{"compound": "tetragonal CoFe₂Zn", "space_group": "P4/mmm, no. 123", "system": "Cr replacing Fe, 25% Cr", "method": "DFT-PBE", "remark": "doubtful", "ΔV_atom/V_atom [%]": -0.555}
{"compound": "cubic F₆ZnZr", "space_group": "Fm3̄m, no. 225", "method": "DFT-HSE06", "calculated widest DOS gap near the Fermi level EF [eV]": 8.798, "calculated gap between the highest occupied and lowest unoccupied levels [eV]": 8.798}
{"compound": "hexagonal MoN₂W", "space_group": "P6̄m2, no. 187", "system": "neutral W vacancy defect, 36-atom cell", "method": "DFT-r2SCAN", "density of states within about 0.4 eV of the Fermi energy [states/eV per atom]": 0.452}
{"compound": "rhombohedral C", "space_group": "R3̄m, no. 166", "system": "2D sheet, 4 layers", "method": "DFT (LDA)", "work function [eV]": 4.65, "experimental value": "C (P63/mmc): work function 4.8 eV (film, 7 layers, Kelvin probe force microscopy in ultra-high vacuum)"}
{"compound": "TaNbC2", "space_group": "R-3m", "system": "neutral C vacancy, 28-atom cell, from the pure elements", "method": "r2SCAN+SOC", "remark": "doubtful: it includes the strain energy of another functional's geometry", "defect formation energy [eV]": 0.51}
{"compound": "monoclinic GeSi₃Ti₂", "space_group": "C2, no. 5", "system": "neutral Si vacancy defect (next to 5 Si and 5 Ti), 36-atom cell", "method": "DFT-PBE", "density of states within about 0.4 eV of the Fermi energy [states/eV per atom]": 0.463}
{"compound": "monoclinic Cd₄Mg₃S₈Zn", "space_group": "Pm, no. 6", "method": "DFT-PBE", "remark": "doubtful: it includes the strain energy of another functional's geometry", "Mg₃Zn₅S₈–Mg₃Cd₅S₈ mixing energy (Pm endmembers as reference) [meV/atom]": 7.185}
{"compound": "hexagonal Ag₂CoSn₂(112̄0)", "space_group": "P6̄m2, no. 187", "system": "4.4 Å film", "method": "DFT-PBEsol", "net magnetization [Bohr magnetons per atom]": 0.20}
{"compound": "orthorhombic Fe₂NiPt(110)", "space_group": "Pmmm, no. 47", "system": "4.2 Å film", "method": "DFT (LDA)", "remark": "doubtful: it includes the strain energy of another functional's geometry", "γ_surf [J m-2]": 2.43}
{"compound": "monoclinic Al₂As₃B₂Sb(010)", "space_group": "Cm, no. 8", "system": "7.4 Å film", "method": "DFT-PBEsol", "average nearest-neighbor distance [Å]": 2.188, "distance between the top and bottom atomic planes of the slab [Å]": 6.405, "shortest interatomic contact [Å]": 2.018}
{"compound": "Ga₃Se₂Te", "system": "2D sheet", "method": "DFT-r2SCAN", "average nearest-neighbor distance [Å]": 2.471, "geometric thickness (center to center of the outermost atoms) [Å]": 5.080, "length of lattice vector a [Å]": 3.888, "lattice constant b [Å]": 22.77, "Te–neighbour distance averaged over the 3 closest atoms [Å]": 2.661, "Se–neighbour distance averaged over the 3 closest atoms [Å]": 2.481}
{"compound": "tetragonal AsB", "space_group": "I4̄m2, no. 119", "system": "neutral antisite B on the As sublattice, under -0.8% of biaxial strain in the (001) plane, 32-atom cell, B-rich", "method": "MACE-MPA-0 (machine-learned potential)", "defect formation energy [eV]": 1.52}
{"compound": "GaAlSbBi", "space_group": "R3m", "system": "(11-20) surface, 6.7 Å film", "method": "HSE06+D3(BJ)", "E_vac − E_VBM [eV]": 4.75}
{"compound": "BiSbSe2Te", "space_group": "C2/m", "method": "r2SCAN+rVV10", "calculated bandgap [eV]": 0.42, "experimental value": "BiSbSe2Te (tetradymite solid solution, R-3m): band gap 0.3 eV (77 K, scanning tunneling spectroscopy)"}
{"compound": "cubic perovskite BaO₃Zr", "system": "neutral Ba vacancy defect, 40-atom cell, from the pure elements", "method": "PET-OMat-S (machine-learned potential)", "defect formation energy [eV]": 7.90}
{"compound": "trigonal La₃O₆Y", "space_group": "P3m1, no. 156", "method": "DFT-PBEsol", "cell volume per atom [Å3/atom]": 15.3}
{"compound": "hexagonal Cl₆CsNi₂Rb", "space_group": "P6̄m2, no. 187", "method": "PBE+U", "highest spin moment of any atom [Bohr magnetons]": 1.742}
{"compound": "hexagonal AgCo(112̄0)", "space_group": "P6̄m2, no. 187", "system": "8.0 Å film", "method": "DFT-PBE", "remark": "doubtful", "DOS spin polarization near EF [%]": -66.66}
{"compound": "rhombohedral C₅Ge₄Pb", "space_group": "R3m, no. 160", "method": "GFN1-xTB (tight binding)", "mh* (harmonic average over directions) [mₑ]": 0.770}
{"compound": "WMo", "space_group": "Cmmm", "system": "(010) surface, 4.5 Å film", "method": "PET-MAD-S 1.6 (machine-learned potential)", "γ_surf [J m-2]": 3.14}
{"compound": "monoclinic Ge₂NiRu", "space_group": "P2₁, no. 4", "method": "DFT-PBE", "remark": "doubtful: it includes the strain energy of another functional's geometry", "ΔEf [eV atom⁻¹]": -0.26}
{"compound": "pyrochlore O₇Pb₂Ta₂", "space_group": "Fd3̄m, no. 227", "system": "F replacing O (4-fold site), 1 in 28", "method": "DFT-PBEsol", "calculated widest DOS gap near the Fermi level EF [eV]": 2.313, "calculated gap between the highest occupied and lowest unoccupied levels [eV]": 0.000}
{"compound": "HfZr2CN2", "space_group": "Imm2", "method": "DFT-PBE", "density of states within about 0.2 eV of the Fermi energy [states/eV per atom]": 0.286}
{"compound": "rhombohedral BiLiO₃", "space_group": "R3̄c, no. 167", "method": "DFT-PBE", "length of lattice vector a [Å]": 5.452, "lattice constant c [Å]": 14.45, "density [g/cm3]": 7.066, "average nearest-neighbor distance [Å]": 1.967, "Li–neighbour distance averaged over the 3 closest atoms [Å]": 1.924}
{"compound": "bcc Fe", "method": "WC", "net magnetization [Bohr magnetons per atom]": 2.14, "experimental value": "saturation moment per atom 2.2 μB (bulk)"}
{"compound": "rhombohedral GaIn₂O₆Sc", "space_group": "R3, no. 146", "method": "DFT-HSE06", "calculated bandgap [eV]": 4.01}
{"compound": "wurtzite CdTe", "space_group": "P63mc", "method": "DFT-PBEsol", "calculated bandgap [eV]": 0.71, "experimental value": "CdTe (P63mc): band gap 1.47 eV (film, UV-Vis absorption)"}
{"compound": "TiSi", "space_group": "Cmmm", "system": "(010) surface, 8.4 Å film", "method": "WC", "work function [eV]": 3.64}
{"compound": "tetragonal Ge₂HfO₈Zr", "space_group": "P422, no. 89", "method": "r2SCAN+rVV10", "remark": "doubtful", "mh* (harmonic average over directions) [mₑ]": 2.071}
{"compound": "rhombohedral Li₂NbO₆Ta", "space_group": "R3, no. 146", "method": "LAK", "ΔEf [eV atom⁻¹]": -2.86}
{"compound": "R8 Ge(112̄0)", "system": "7.4 Å film, hydrogen-capped", "method": "DFT-PBEsol", "E_vac − E_VBM [eV]": 4.57}
{"compound": "monoclinic B₂FeNi(010)", "space_group": "P2₁/m, no. 11", "system": "9.1 Å film", "method": "DFT (LDA)", "remark": "doubtful", "density of states within about 0.2 eV of the Fermi energy [states/eV per atom]": 0.446}